Simulation summary

NiGe2O5 [P-1, no. 2]; DFT-HSE06; energy of formation: -1.64 eV per atom
Ga3S4 [P1]; r2SCAN+rVV10; calculated least direct gap: 2.78 eV
Pd2HfTaSe6 [C2/m, no. 12]; r2SCAN+rVV10; energy of formation: -0.86 eV per atom
Sb2Te2S [R-3m, no. 166]; r2SCAN+rVV10; calculated least direct gap: 0.28 eV
YCr2Fe2Al8 [Fmmm, no. 69]; DFT-r2SCAN; volume: 15.4 Å³ per atom
spinel Ti3N4; DFT-r2SCAN; net moment: 0.00 μB per atom
Mg3Co2Zn [Fd-3m, no. 227], double counting: fixed, bands: pbesol, kelvin: 600; PBEsol+DMFT at 600 K with a fixed double counting, paramagnetic; paramagnet's gap by DMFT: 0.0 eV; mass enhancement by DMFT: 1.61; electronic heat capacity coefficient γ by DMFT, per formula unit: 18.7 mJ/(mol K²); paramagnet's largest lasting local moment along one axis by DMFT: 0.39 μB; largest instantaneous local moment along one axis by DMFT: 1.39 μB
PtSiO4 [I4_1/a, no. 88]; DFT-r2SCAN; energy of formation: -1.72 eV per atom
AlGeBi [Pm]; r2SCAN+rVV10; density: 6.80 g/cm³; energy above competing phases: 59 meV/atom; cohesive energy: 3.39 eV/atom; states at Fermi level: 0.21 per eV per atom
NiTiTe4 [P2/m, no. 10]; r2SCAN+rVV10; largest atomic moment: 0.74 μB; magnetisation: 0.00 T; size of the spin polarisation at Fermi level: 0.00 %; lead of parallel spins over the best other order: -26 meV per magnetic atom
B2O3 [Cc]; DFT-r2SCAN; bulk modulus: 196 GPa [observed: B2O3 (amorphous): bulk modulus 12.1 GPa (293 K)]
Ca3NiSi6 [R-3m, no. 166]; DFT-r2SCAN; net moment: 0.00 μB per atom
Ti2Nb7MoTe16 (10-12) [P-6m2, no. 187]; DFT-r2SCAN; surface energy: 0.60 J/m²
LiAt [Fm-3m, no. 225]; AFQMC on cohesion (with the RPA's size correction); cohesive energy by AFQMC: 2.78 eV per atom; share of the cohesive energy that comes from correlation: 35 %
MgHgZn2Te4 (102) [I-4, no. 82]; r2SCAN+rVV10; surface energy: 0.39 J/m²
La2Fe3Ga9 [Cmcm, no. 63]; DFT-r2SCAN; energy of formation: -0.32 eV per atom
MgAg4 [I4/m, no. 87]; r2SCAN+rVV10; net moment: 0.00 μB per atom
P8O17 [P2_1/m, no. 11]; r2SCAN+rVV10; net moment: 0.00 μB per atom
GdCuZn2Cr8S16 [R3m, no. 160]; DFT-HSE06; calculated band gap: 2.09 eV
MgBe4O5 [R3m]; DFT-r2SCAN; bulk modulus: 191 GPa
Zr6Mn7 [C2/m, no. 12]; DFT-r2SCAN; shear modulus: 54 GPa; Young's modulus: 133 GPa
SrMnGa2O6 [C2/c, no. 15]; r2SCAN+U; volume: 12.2 Å³ per atom
BaMgSn2Se6 [P1, no. 1]; DFT-r2SCAN; energy of formation: -1.01 eV per atom
AuAlWO6 [C2/m, no. 12]; DFT-r2SCAN; energy of formation: -1.92 eV per atom
Fe3O4 [Cc, no. 9]; r2SCAN+U; largest altermagnetic splitting: 0.17 eV; mean altermagnetic splitting: 0.043 eV; lead of the best altermagnetic order over the best other: 14.7 meV per magnetic atom
Ge3As2Se3 [P-1, no. 2]; r2SCAN+rVV10; density: 4.87 g/cm³; energy above competing phases: 12 meV/atom; cohesive energy: 3.50 eV/atom
BiNbO4 [Cmc2_1, no. 36]; SCAN; calculated least direct gap: 3.20 eV; calculated band gap with spin-orbit coupling: 2.62 eV [observed: BiNbO4 (phase not stated): band gap 2.6 eV; BiNbO4 (P-1): optical gap 3.36 eV (at an unstated temperature, by diffuse reflectance, on a polycrystal)]
Co3AuO6 [P2_1/c, no. 14], no spin; r2SCAN+U; calculated band gap: 0.50 eV
HoTi2Al [Pbcm]; DFT-r2SCAN; energy of formation: -0.25 eV per atom
Ni2In-type MnPtGa; DFT-r2SCAN; largest atomic moment: 4.03 μB; magnetisation: 1.05 T; size of the spin polarisation at Fermi level: 2 % [observed: saturation moment per atom 1.05 μB (Ni2In type, powder, magnetometry)]
Y2Sc3Ni3 [C2/m, no. 12]; DFT-r2SCAN; density: 5.00 g/cm³; energy above competing phases: 82 meV/atom; cohesive energy: 4.55 eV/atom; states at Fermi level: 0.89 per eV per atom
CaCoCrVSe6 [P1, no. 1]; DFT-r2SCAN; energy of formation: -0.96 eV per atom